DFT results

Na4PtPd [R-3m]
functional: DFT (PBEsol)
V/N: 25.7 Å^3/atom

ZnP4 (zinc tetraphosphide) [P2_1/c]
functional: DFT (PBEsol)
V/N: 17.7 Å^3/atom

Nb2S5 [I4/mmm]
functional: SevenNet-l3i5 (machine-learned potential)
remark: doubtful: it relaxed to a cell whose proportions differ from the given one's by over 8%
V/N: 35.4 Å^3/atom

MgCdZn2Se4 [Pm]
functional: DFT (PBEsol)
V/N: 24.7 Å^3/atom

Ca2TiPbO6 [Fm-3m]
functional: WC
V/N: 13.1 Å^3/atom

Sn3S5Se [P3m1], ε_[11-20] = +2%, uniaxial
functional: PBE+D3
V/N: 24.1 Å^3/atom

ZrMoN2 [C2/m], (001) biaxial strain, ε = +1.6%
functional: PET-MAD-S 1.6 (machine-learned potential)
V/N: 11.6 Å^3/atom

WMo [Cmmm]
functional: DFT (PBE)
V/N: 15.9 Å^3/atom

Ca2HfZrO6 [Fm-3m]
functional: SevenNet-0 (machine-learned potential)
V/N: 14.1 Å^3/atom

Mg3FeB8 [Cmmm], (001) biaxial strain, ε = +1%
functional: DFT (PBE)
V/N: 9.1 Å^3/atom

FeCoB [Ima2]
functional: DFT (PBE)
V/N: 8.9 Å^3/atom

HfTiV2O8 [Pm]
functional: DFT (PBEsol)
V/N: 16.9 Å^3/atom

Au6CdZrSe6 [R3], at 6 GPa
functional: DFT (PBE)
V/N: 21.3 Å^3/atom

Sn2CSi [R3m]
functional: PET-OMAD-S (machine-learned potential)
V/N: 20.8 Å^3/atom

Cd6Te5Se [P31m]
functional: SevenNet-l3i5 (machine-learned potential)
V/N: 35.4 Å^3/atom

HfZrW2Cr2 [Imm2]
functional: DFT (PBEsol)
V/N: 16.2 Å^3/atom

AgCuCl2 [P3m1], (0001) biaxial strain, ε = +1.2%
functional: GFN1-xTB (tight binding)
V/N: 24.0 Å^3/atom

Cs2PtC2 [P-3m1]
functional: AM05
V/N: 29.1 Å^3/atom
observed: volume = 28.71 Å³/atom (diffraction)

Ba2TiSnO6 [Fm-3m]
functional: DFT (PBE)
V/N: 13.9 Å^3/atom

InI [Cmcm], at 1.5 GPa
functional: SevenNet-0 (machine-learned potential)
V/N: 34.8 Å^3/atom
observed: InI (Cmcm) at ambient pressure: volume = 37.20 Å³/atom (diffraction)

GeSb2Te4 (GST124) [I-4m2], at a pressure of 4 GPa
functional: DFT (PBE)
V/N: 30.3 Å^3/atom

Nb3V3Sn2 [R32], +1.6% biaxial strain in the (0001) plane
functional: WC
V/N: 17.0 Å^3/atom

TlBiSe2 (thallium bismuth selenide) [R-3m], (0001) biaxial strain, ε = +2%
functional: SevenNet-l3i5 (machine-learned potential)
V/N: 31.3 Å^3/atom

fcc rhenium
functional: DFT (PBEsol)
V/N: 14.6 Å^3/atom
observed: Re (P63/mmc): volume = 14.71 Å³/atom (diffraction)

RbKH4N2 [Pm], ε_[100] = -0.75%, uniaxial
functional: DFT-LDA
V/N: 12.6 Å^3/atom

PbFe2SnO6 [P4/mmm]
functional: PET-OMat-S (machine-learned potential)
V/N: 12.0 Å^3/atom

TaNb3N4 [R-3m], at a pressure of 5 GPa
functional: DFT (r2SCAN)
V/N: 10.6 Å^3/atom

LuFe6Ge3Si3 [P-6m2]
functional: DFT (PBEsol)
V/N: 12.7 Å^3/atom

Co3NiSi8 [Cmmm]
functional: DFT (PBEsol)
V/N: 12.6 Å^3/atom

RhCo4Al7 [Pmmm]
functional: DFT (PBE)
V/N: 14.9 Å^3/atom

InGa6AlN8 [Pm], (010) biaxial strain, ε = +0.5%
functional: PET-OMat-S (machine-learned potential)
V/N: 12.2 Å^3/atom

SnSi5C6 [P3m1], ε_[0001] = -4.5%, uniaxial
functional: SevenNet-l3i5 (machine-learned potential)
V/N: 11.1 Å^3/atom